Experimentally, OsSb2 (Pnnm) has a density of 11.291 g/cm³ (loellingite) and a = 5.938, b = 6.696, c = 3.204 Å (298 K, diffraction, on the paper's own axes). At the r2SCAN level, marcasite-type osmium diantimonide shows a density of 11.08 g cm⁻³, an average nearest-neighbor distance of 2.644 Å, an a-axis length of 5.967 Å, a unit-cell edge length b of 6.721 Å, a c-axis lattice parameter of 3.243 Å and an avg. NN distance at the Os site (6 neighbors) of 2.661 Å.
According to r2SCAN, orthorhombic ordered Ba2Sb0.75As0.25 in Amm2, no. 38 has a density of 5.022 g cm⁻³, an average nearest-neighbor distance of 3.489 Å, an a-axis length of 7.373 Å, a unit-cell edge length b of 7.369 Å, a c-axis lattice parameter of 18.73 Å and an average distance between As and its 9 nearest neighbours of 3.630 Å.
At the r2SCAN level, SrZn2Ge2 in P-3m1 shows a density of 5.324 g cm⁻³, an average nearest-neighbor distance of 2.638 Å, an a-axis length of 4.152 Å, a c-axis lattice parameter of 7.599 Å and an avg. NN distance at the Zn site (4 neighbors) of 2.541 Å.
At the r2SCAN level, monoclinic Au1 Cu1 Rb2 Se2 in C2/m, no. 12 shows a density of 4.750 g cm⁻³, an average nearest-neighbor distance of 2.706 Å, an a-axis length of 15.28 Å, a unit-cell edge length b of 5.126 Å, a c-axis lattice parameter of 5.261 Å and a lattice angle β of the conventional cell of 91.12 °.